In3Ga3Sb2As4(010) surface [Cm], 19.2 Å film
functional: PBEsol0
E_vac − E_CBM: 3.83 eV

LuBi2O4Cl [P4/mmm], neutral Bi-on-Lu antisite, 32-atom cell
functional: PBE+D4
calculated maximum bandgap in the neighbourhood of the Fermi energy: 1.127 eV
calculated occupied-unoccupied gap: 1.127 eV

Si2CGe [P3m1], neutral carbon-on-silicon antisite (3-fold site), 36-atom cell, from the pure elements
functional: SevenNet-0 (machine-learned potential)
remark: doubtful: it relaxed to a cell whose proportions differ from the given one's by over 8%
formation energy: 1.85 eV

Ga4N3P [P3m1], neutral gallium-on-phosphorus antisite, 32-atom cell, from the pure elements
functional: GGA-PBE
formation energy: 1.01 eV

CdSe [Fm-3m]
functional: GGA-PBE
remark: doubtful
DOS near EF (about ±0.4 eV): 0.158 states/eV per atom

Hf2ZrCN [R3m]
functional: PET-OMat-S (machine-learned potential)
E_f: -1.17 eV/atom

rock-salt silver chloride [Fm-3m]
functional: DFT-LDA
volume per atom: 19.5 Å^3/atom
expt.: volume = 21.33 Å³/atom (diffraction)

Ru4GeSi3 [R3]
functional: GGA-PBEsol
lattice parameter a: 6.654 Å
unit-cell edge length c: 8.249 Å